DFT results

Experimentally, In (I4/mmm) has a volume of 26.02 Å³/atom (diffraction). hybrid DFT (HSE06) gives In [R-3m, #166] an average volume per atom of 26.8 A^3/atom. SevenNet-0 (machine-learned potential) predicts that Hg<sub>3</sub>Mg<sub>2</sub>Se<sub>5</sub> (mercury magnesium selenide) [R3m, #160] has a compression modulus of 44 GPa. DFT (r2SCAN) gives Nb<sub>2</sub>Ni<sub>4</sub>Al<sub>3</sub>Ge<sub>3</sub> (niobium nickel aluminum germanide) [I4/mmm, #139] (at a pressure of 10 GPa) an average volume per atom of 12.7 A^3/atom. DFT (LDA) gives Ba3SSe2 [Immm] (remark: doubtful) a CBM effective mass of 0.39 m_0. DFT (PBEsol) predicts that Zn<sub>5</sub>BeSSe<sub>5</sub> [Pm, #6] has an average volume per atom of 20.9 A^3/atom. DFT (LDA) gives Sc<sub>4</sub>YAl<sub>3</sub>N<sub>8</sub> (scandium yttrium aluminum nitride) [R3m, #160] (remark: doubtful: it includes the strain energy of another functional's geometry) a formation energy of -1.91 eV atom⁻¹. MACE-MPA-0 (machine-learned potential) predicts that InAuI<sub>2</sub> (indium gold iodide) [C2/m, #12] (+1% strain along [100], no Poisson relaxation) has a total energy per atom referenced to zero strain of 0.424 meV atom⁻¹ and an axial stress under uniaxial loading (tensile positive) of 0.319 GPa. DFT (r2SCAN) predicts that GaNbO<sub>4</sub> (gallium niobium oxide) [C2/m, #12] has a calculated bandgap energy of 4.05 eV. DFT (PBEsol) predicts that RbHI<sub>2</sub> [I4/mcm, #140] has an average volume per atom of 36.6 A^3/atom. DFT (PBEsol) gives MgSnO<sub>3</sub> (magnesium tin oxide) [C2/m, #12] (remark: without LO-TO splitting) a highest phonon wavenumber at q = 0 (without LO–TO splitting) of 679 cm⁻¹. DFT (PBEsol) gives Ca<sub>2</sub>RuH<sub>6</sub> (calcium ruthenium hydride) [Fm-3m, #225] (remark: without LO-TO splitting) a highest phonon wavenumber at q = 0 (without LO–TO splitting) of 1825 cm⁻¹. DFT (LDA) predicts that AgCsPo [P4/nmm, #129] (+3% (001) biaxial strain) has an average volume per atom of 36.6 A^3/atom. DFT (PBEsol) gives CsVS<sub>2</sub> (cesium vanadium sulfide) [C2/c, #15] a compression modulus of 20 GPa. MACE-MPA-0 (machine-learned potential) predicts that intermetallic MgSc<sub>2</sub>Pd<sub>3</sub> [P4/mmm, #123] (at a pressure of 10 GPa) has an average volume per atom of 16.1 A^3/atom. DD-RSH-CAM gives InAl<sub>3</sub>P<sub>4</sub> (indium aluminum phosphide) [P-43m, #215] (fixed InAl<sub>3</sub>As<sub>4</sub> cell) a calculated minimum direct band gap of 2.401 eV. PET-OMAD-S (machine-learned potential) gives Cd<sub>2</sub>HgS<sub>3</sub> (cadmium mercury sulfide) [Cmc2<sub>1</sub>, #36] an average volume per atom of 24.9 A^3/atom.